{"compound": "SnPbSi₄C₅Ge", "space_group": "Pm, monoclinic", "method": "revTPSS", "remark": "doubtful", "DOS within ~0.4 eV of E_F [states/eV per atom]": 0.129}
{"compound": "Hf₂Ni₈As₃P", "space_group": "Amm2, orthorhombic", "method": "PBEsol", "DOS within ~0.4 eV of E_F [states/eV per atom]": 0.686, "ΔH_mix relative to HfNi₄As₂ (P42/mnm) and HfNi₄P₂ (P42/mnm) [meV/atom]": 2.513}
{"compound": "AgFeGa₄Se₈", "space_group": "P1, triclinic", "system": "As substitutional on Se (site 2 of 4), 1 out of 16", "method": "PBE", "DOS within ~0.4 eV of E_F [states/eV per atom]": 0.341, "spin polarization near the Fermi level [%]": -8.59, "total magnetization of the cell [μB]": 7.617, "maximum atom-resolved spin moment [μB]": 3.225}
{"compound": "Fe3HgC", "space_group": "Pm-3m", "method": "PBEsol", "DOS within ~0.4 eV of E_F [states/eV per atom]": 1.043, "spin polarization near the Fermi level [%]": -52.36, "maximum atom-resolved spin moment [μB]": 2.253}
{"compound": "α-tungsten monoboride", "method": "vdW-DF", "DOS within ~0.4 eV of E_F [states/eV per atom]": 0.312}
{"compound": "PtSSe", "space_group": "P-3m1, trigonal", "system": "Cl substitutional on S, 1 out of 8", "method": "PBE+D3(BJ)", "DOS within ~0.4 eV of E_F [states/eV per atom]": 0.271}
{"compound": "MoNiCuAl", "space_group": "Pmmm", "system": "Ga substituting for Al, 25% Ga", "method": "revPBE", "DOS within ~0.4 eV of E_F [states/eV per atom]": 0.962}
{"compound": "orthorhombic Ag₃Sn", "method": "PBEsol", "DOS within ~0.4 eV of E_F [states/eV per atom]": 0.268}
{"compound": "ZrTiSi₄", "space_group": "F222, orthorhombic", "system": "neutral Si vacancy (next to 9 Si, 2 Ti and 3 Zr), periodic cell with 36 atoms", "method": "r2SCAN", "DOS within ~0.4 eV of E_F [states/eV per atom]": 0.399}
{"compound": "TiVRuC", "space_group": "P-3m1, trigonal", "system": "Ir substitutional on Ru, with 25% iridium", "method": "r2SCAN", "DOS within ~0.4 eV of E_F [states/eV per atom]": 0.658}
{"compound": "L10 NiPt", "method": "PBE", "DOS within ~0.4 eV of E_F [states/eV per atom]": 1.444, "spin polarization near the Fermi level [%]": -42.98, "maximum atom-resolved spin moment [μB]": 0.764, "experiment": "Ni0.5Pt0.5 (alloy, Fm-3m): ordered moment 0.28 μB (for Ni, magnetic diffuse neutron scattering)"}
{"compound": "SnSi₅C₃Ge₃", "space_group": "Cm, monoclinic", "system": "P substitutional on Ge (site 2 of 3), with 16.7% phosphorus", "method": "r2SCAN", "DOS within ~0.4 eV of E_F [states/eV per atom]": 0.146}
{"compound": "PtNi₃Ge₂Si₂", "space_group": "P4mm, tetragonal", "system": "at a (001) biaxial strain of -1%", "method": "PBEsol", "DOS within ~0.4 eV of E_F [states/eV per atom]": 0.304}
{"compound": "SrCu₄As₂", "space_group": "R-3m, rhombohedral", "system": "neutral Cu vacancy (next to 4 As and 6 Cu), periodic cell with 28 atoms", "method": "r2SCAN", "DOS within ~0.4 eV of E_F [states/eV per atom]": 0.210}
{"compound": "RbAg₄In₆", "space_group": "P-6m2, hexagonal", "method": "PBEsol", "DOS within ~0.4 eV of E_F [states/eV per atom]": 0.323}
{"compound": "W₃GeSi₅", "space_group": "Fmm2, orthorhombic", "system": "neutral Ge antisite on the W site (next to 3 Ge and 7 Si), periodic cell with 27 atoms", "method": "r2SCAN", "DOS within ~0.4 eV of E_F [states/eV per atom]": 0.212}
{"compound": "AuPdSn₂", "space_group": "P-3m1, trigonal", "system": "Ge substitutional on Pd, 1 out of 9", "method": "PBE", "DOS within ~0.4 eV of E_F [states/eV per atom]": 0.416}
{"compound": "CoIr₂Ni₅Si₈", "space_group": "Pm, monoclinic", "method": "LAK", "DOS within ~0.4 eV of E_F [states/eV per atom]": 0.268}
{"compound": "cadmium germanium nitride", "space_group": "P3m1, trigonal", "system": "Al substitutional on Ge, ε_biaxial = +1%, strain plane (0001) in the ordered-cell basis, Al doping level 25%", "method": "RPBE", "DOS within ~0.4 eV of E_F [states/eV per atom]": 0.233}
{"compound": "cupric oxide", "space_group": "P4₂/mmc, tetragonal", "method": "LDA", "DOS within ~0.4 eV of E_F [states/eV per atom]": 0.563}
{"compound": "SrMg₂ Laves phase", "method": "PBE", "DOS within ~0.4 eV of E_F [states/eV per atom]": 0.763}
{"compound": "BaTa₃O₆", "space_group": "R3m, rhombohedral", "method": "RPBE", "DOS within ~0.4 eV of E_F [states/eV per atom]": 0.347}
{"compound": "rhombohedral nickel subsulfide", "system": "Cl substitutional on S, biaxial ε_∥ = -3% on (0001), 12.5% Cl", "method": "LDA", "DOS within ~0.4 eV of E_F [states/eV per atom]": 0.557}
{"compound": "AuMn", "space_group": "Pm-3m, cubic", "system": "neutral Mn antisite on the Au site, periodic cell with 32 atoms", "method": "r2SCAN", "DOS within ~0.4 eV of E_F [states/eV per atom]": 0.486, "spin polarization near the Fermi level [%]": -8.65, "total magnetization of the cell [μB]": 4.38, "maximum atom-resolved spin moment [μB]": 4.108}